First-principles data

When the S_N defect in Ga6NP2As3 (Pm, no. 6) (1/4 substitution) is calculated with hybrid DFT (HSE06), the substitution energy is -2.03 eV.
We ran HISS+SOC on honeycomb Li2IrO3(010) (12.6-Å-thick slab) (remark: doubtful: this k-mesh is coarse for a metal) and found that its EA is 5.52 eV.
We ran DFT-LDA on BaCdPCl (R3m) and found that its calculated band gap is 1.18 eV.
When a sheet of GeSb2Te4 (R3m) (2 layers) is calculated with r2SCAN+rVV10 (remark: doubtful), the EA is 5.16 eV.
We ran r2SCAN+SOC on a neutral C interstitial in HfZrZn2 (P4/mmm) (32-atom cell) and found that its calculated HOMO-LUMO gap is 0.000 eV.
We ran r2SCAN+rVV10 on Cs2SnBr4I2(101) (I4/mmm, no. 139) (12.8-Å-thick slab) and found that its calculated band gap is 1.28 eV. Experiment gives Cs2SnBr4I2 (alloy, Fm-3m) a band gap of 1.63 eV (film, from diffuse reflectance spectra).
When the neutral Pt_Co defect (site 3 of 3) in Fe6Co3PtNi2 (Imm2, no. 44) (36 atoms per supercell, pure elements as reference) is calculated with DFT (PBEsol), the defect formation enthalpy ΔH_f is -0.44 eV.
We ran DFT (r2SCAN) on the (11-20) surface of PdNi3In6 (P3m1) (8.8 Å film) and found that its γ_surf is 1.02 J m⁻².
We ran WC on Hf3Ge2 (P4/mbm, no. 127) and found that its near-Fermi-level density of states (DOS, window half-width ≈ 0.4 eV) is 0.667 states/eV per atom.
We ran HISS on the neutral Va_Ir defect (4-fold site) in Cr2Ir3B5 (Imm2, no. 44) (supercell of 50 atoms) and found that its near-Fermi-level density of states (DOS, window half-width ≈ 0.4 eV) is 0.323 states/eV per atom.
We ran DFT (r2SCAN) on the (0001) surface of MgMn2F6 (R-3) (5.1 Å film) and found that its VBM depth below vacuum is 6.40 eV.
When Sc3HfZr2Ru3Ir3 (Imm2, no. 44) is calculated with r2SCAN+SOC, the E_f is -0.95 eV per atom.
When ordered Cd0.6Zn0.4Se0.6Te0.2S0.2 (Cm, no. 8) is calculated with PET-OMat-S (machine-learned potential), the compression modulus is 46 GPa.
When Li substituting for Pt in L12 Pt3Ag (Pm-3m) (1 in 24) is calculated with rev-vdW-DF2, the near-Fermi-level density of states (DOS, window half-width ≈ 0.4 eV) is 0.894 states/eV per atom.
When FeCo4Pt5(110) (Pmmm, no. 47) (6.5-Å-thick slab) is calculated with DFT (r2SCAN), the near-Fermi-level density of states (DOS, window half-width ≈ 0.2 eV) is 0.743 states/eV per atom, the spin polarization near E_F is -43.19 % and the largest atomic spin magnetic moment is 3.430 μB.
When a freestanding sheet of BiSb2GaSe6 (Cm, no. 8) (layer count 1) is calculated with DFT-LDA (remark: doubtful), the VBM depth below vacuum is 5.73 eV.